Computed values

Crystal  Space group  Method  Result  observed
Cu2CdPbTe4  I-42m  HSE06  calculated band gap Eg 0.00 eV  -
tellurium dioxide  Ima2  CHGNet 0.3.0 (machine-learned potential)  atomic volume 16.8 Å³/atom  TeO2 (P41212): volume 14.66 Å³/atom (diffraction)